Simulation summary

r²SCAN+U run on EuAuSb in P63/mmc finished: paramagnetic Curie temperature θp = -12 K; vs experiment: Curie-Weiss temperature = -3.9 K (along c, from the magnetic susceptibility, on a single crystal)
r2SCAN meta-GGA run on triclinic FeMn2O6Sn in P1 finished: paramagnetic Curie temperature θp = -392 K, bandwidth of the spin-wave dispersion = 50 meV, magnon stiffness constant D = 70 meV Å², exchange stiffness = 1.0 pJ/m
r2SCAN meta-GGA run on monoclinic manganese aluminum germanide in Cm finished: paramagnetic Curie temperature θp = -433 K
r2SCAN meta-GGA run on orthorhombic CaLa5Zn6 in Cmmm finished: paramagnetic Curie temperature θp = 34 K